First-principles data

CuBS$_{2}$ (#122) by DFT (PBEsol) → E$_{form}$ -0.42 eV atom⁻¹
Ba2Sr2Fe4O9 (P4/mmm) by r2SCAN meta-GGA → magnetization M 0.00 μB/atom
MgNa$_{2}$Si (#194) by DFT (PBE) → volume per atom 23.9 Å³ per atom
RhAlSe$_{3}$ (#33) by r2SCAN meta-GGA → volume per atom 19.1 Å³ per atom
La4NiSnSb3 (Immm) by r2SCAN meta-GGA → crystal density 6.36 g/cm³, formation energy with respect to competing phases 58 meV atom⁻¹, cohesive energy 4.66 eV atom⁻¹, N(E$_{F}$) 0.30 per eV per atom
InCs$_{6}$As$_{3}$ (#11) by r2SCAN+rVV10 → G-modulus 10 GPa, E 25 GPa
Pt$_{2}$ThLu (#59) by r2SCAN meta-GGA → magnetization M 0.00 μB/atom
MnK$_{2}$Se$_{2}$ (#72) by r2SCAN+rVV10 → crystal density 3.29 g/cm³, cohesive energy 3.43 eV atom⁻¹
Rh3Te8 (R-3) by r2SCAN+rVV10 → mismatch between the occupied parts of the Rh d band and the copper d band 0.35 eV
Cu$_{2}$RbBr$_{3}$ (#63) by HSE06 hybrid DFT → computed energy gap 3.41 eV
ZnHgCa (#194) by r2SCAN meta-GGA → magnetization M 0.00 μB/atom
VCrO$_{5}$ (#85) by DFT (PBEsol) → W (frontier d band) 1.07 eV, maximum hopping amplitude t$_{max}$ of the frontier d bands 0.122 eV, number of dimensions spanned by the strong hopping paths 2, frontier d-level spread 0.00 eV
LiPtAl2O4 (P-3m1) by DFT (PBE) → crystal density 7.01 g/cm³, formation energy with respect to competing phases 29 meV atom⁻¹, cohesive energy 5.63 eV atom⁻¹, N(E$_{F}$) 0.07 per eV per atom
Ag2MnCl4 (P-3m1) by r2SCAN+U+rVV10 → crystal density 4.13 g/cm³, formation energy with respect to competing phases 86 meV atom⁻¹
GaSrSiH (#156) by r2SCANh → volume per atom 18.7 Å³ per atom [observed: volume = 19.00 Å³/atom (diffraction)]
TcMnSr$_{2}$O$_{6}$ (#148) by r2SCAN meta-GGA → volume per atom 11.6 Å³ per atom
Lu4AgCu3O12 (Pm) by DFT (PBEsol) → E$_{form}$ -2.01 eV atom⁻¹
Cs2CdS2 (Ibam) by r2SCAN meta-GGA → volume per atom 35.3 Å³ per atom
Sc$_{2}$HgLi$_{2}$Te$_{5}$ (#160) by r2SCAN+rVV10 → crystal density 5.73 g/cm³, cohesive energy 3.60 eV atom⁻¹
Ag2PSe3 (R-3) by HSE06 hybrid DFT → computed energy gap 1.47 eV
orthorhombic cerium(III) vanadium(III) oxide by DFT (PBE) → magnetization M 0.60 μB/atom
MgB$_{2}$O$_{4}$ (magnesium metaborate) (#15) by r2SCAN+rVV10 → crystal density 2.73 g/cm³, formation energy with respect to competing phases 74 meV atom⁻¹, cohesive energy 6.41 eV atom⁻¹
BaCr2Te2 (I4/mmm) by r2SCAN+rVV10 → computed E$_{g}$^dir 0.16 eV
TiPtPb (F-43m) by r2SCAN meta-GGA → crystal density 11.99 g/cm³, formation energy with respect to competing phases 49 meV atom⁻¹, cohesive energy 5.00 eV atom⁻¹